Calculated properties

## La1 Na1 O4 V1 in P4/nmm, -2.25% uniaxial deformation along [001], cell otherwise fixed
SevenNet-0 (machine-learned potential) results
remark: not the ground state; without LO-TO splitting
highest zone-center phonon frequency: 890 cm⁻¹

## Ag1 Cu2 Ga1 O4 in I-42m
LAK results
remark: doubtful: it includes the strain energy of another functional's geometry
formation energy: -1.14 eV per atom

## Sn2Ge2SSe3 in R3m, +1.5% uniaxial strain along [11-20]
DFT-r2SCAN results
lowest optical phonon at the zone centre (negative if imaginary): 37.06 cm⁻¹

## HgZnSe2 in Cm, at 4 GPa
DFT-HSE06 results
calculated band gap: 1.09 eV

## CaReF6 in R-3, +2% biaxial strain in the (11-20) plane
DFT-HSE06 results
remark: without LO-TO splitting
highest zone-center phonon frequency: 661 cm⁻¹

## L10 MnAl, -0.8% biaxial strain parallel to (110)
SCAN results
density of states within about 0.2 eV of the Fermi level: 0.504 states/eV per atom
mean Fermi velocity: 5.256 10⁵ m/s
spin polarisation near the Fermi level: -47.33 %
largest spin moment on one atom: 2.742 μB
energy relative to the unstrained cell: 0.043 meV/atom
mean in-plane stress, positive in tension: -1.669 GPa
experimental value: unstrained MnAl (τ, P4/mmm): ordered moment = 1.94 μB (for Mn)

## Cu1 Ga1 Mg4 in I422, +1.5% biaxial strain parallel to (100)
r2SCAN+SOC results
volume: 19.0 Å³ per atom

## ordered Sc0.25In0.25Ga0.5N in R-3m, +2.4% biaxial strain parallel to (0001)
DFT-PBEsol results
strain normal to the (0001) plane: -1.121 %

## Ba1 P2 V2 in I4/mmm
DFT-PBEsol results
resistivity times mean free path, ρλ (in the basal plane): 13.35 10⁻¹⁶ Ω m²
resistivity times mean free path, ρλ (along c): 28.43 10⁻¹⁶ Ω m²
Poisson's ratio (Hill average): 0.285

## As2 Ga5 N2 Sb1 in R3m, (0001) biaxial strain, ε_∥ = +2%, ε_⊥ = 0
DFT-PBEsol results
energy relative to the unstrained cell: 8.015 meV/atom
mean in-plane stress, positive in tension: 3.271 GPa

## Ag2ZnTiS3Te in Cm
MACE-MPA-0+D3(BJ) (machine-learned potential) results
formation energy: -0.57 eV per atom

## Cs2SrF4 in I4/mmm, -1% biaxial strain in the (001) plane
PBEsol+D3(BJ) results
energy relative to the unstrained cell: 1.375 meV/atom
mean in-plane stress, positive in tension: -1.061 GPa

## ordered Sn0.25Ge0.75S in Pm
r2SCAN+rVV10 results
lowest optical phonon at the zone centre (negative if imaginary): 44.91 cm⁻¹

## Zn2SiO4 phase II
PET-OMat-S (machine-learned potential) results
volume: 11.8 Å³ per atom
experimental value: Zn2SiO4 (R-3): volume = 12.46 Å³/atom (diffraction)

## ordered InP0.75Sb0.25 in I-42m
PET-OMat-S (machine-learned potential) results
formation energy: -0.17 eV per atom

## Cd1 In6 Y3 Zn2 in C2/m, uniaxial strain ε = +2% along [010]
DFT-r2SCAN results
density of states within about 0.4 eV of the Fermi level: 0.342 states/eV per atom
energy relative to the unstrained cell: 2.811 meV/atom
uniaxial stress, positive in tension: 1.972 GPa

## Li1 Os1 Pb1 V1 in F-43m
SCAN results
volume: 15.1 Å³ per atom

## Hf1 Ir1 Rh1 Sn1 in F-43m
DFT-PBEsol results
volume: 16.8 Å³ per atom

## As1 Au1 in P-3m1, keeping the PtAs lattice
rev-vdW-DF2 results
density of states within about 0.2 eV of the Fermi level: 0.373 states/eV per atom
mean Fermi velocity: 8.349 10⁵ m/s

## As1 Ba2 in Fm-3m
DFT-r2SCAN results
formation energy: -1.11 eV per atom

## Cu2 La1 Lu1 O2 Se2 in P4mm
r2SCANh results
calculated band gap: 2.16 eV

## S2 Zr1 in R-3m, (0001) biaxial strain, ε_∥ = +2%, ε_⊥ = 0
DFT (LDA) results
calculated smallest direct gap: 1.317 eV

## tetragonal scheelite BiVO4 in I4_1/a, -2% biaxial strain parallel to (001)
MACE-MPA-0 (machine-learned potential) results
volume: 12.9 Å³ per atom
experimental value: unstrained BiVO4 (Pbcn): volume = 13.51 Å³/atom (diffraction)

## elpasolite-type Cs2KAgF6
DFT-PBEsol results
remark: doubtful: a missing or small moment may come from starting with too little spin, or none
density of states within about 0.2 eV of the Fermi level: 1.031 states/eV per atom

## ZrTe in P-6m2, +0.75% uniaxial strain along [11-20]
WC results
volume: 23.9 Å³ per atom
experimental value: unstrained ZrTe (P-6m2): volume = 23.68 Å³/atom (diffraction)

## La1 O8 V2 Y1 in I-4m2, at 9 GPa
r2SCAN+SOC results
volume: 13.4 Å³ per atom

## Al1 Ga1 Zr1 in Pmma
PET-MAD-S 1.6 (machine-learned potential) results
remark: doubtful: it relaxed to a cell whose proportions differ from the given one's by over 8%
formation energy: -0.53 eV per atom

## ordered Cd0.75Hg0.25S0.75Te0.25 in Pmm2
PET-MAD-S 1.6 (machine-learned potential) results
volume: 27.7 Å³ per atom

## SrMg4O5 in C2/m
DFT (LDA) results
mean electron effective mass: 0.36 electron masses

## F3 La3 S1 Se2 in R32
DFT-PBEsol results
elastic constant C13: 35.59 GPa
elastic constant C33: 143.7 GPa
elastic constant C44: 37.51 GPa
Poisson's ratio (Hill average): 0.294
longitudinal speed of sound in a polycrystal: 4.935 km/s
transverse speed of sound in a polycrystal: 2.667 km/s

## Y2O2Te in I4/mmm, +1.6% biaxial strain in the (110) plane
DFT-PBEsol results
lowest optical phonon at the zone centre (negative if imaginary): 56.59 cm⁻¹

## Ca1 Cu1 Ni1 Si1 in P6_3mc
DFT-PBEsol results
elastic constant C33: 111.6 GPa
elastic constant C44: 24.68 GPa
Poisson's ratio (Hill average): 0.270
longitudinal speed of sound in a polycrystal: 5.495 km/s
transverse speed of sound in a polycrystal: 3.084 km/s
elastic Debye temperature: 398.2 K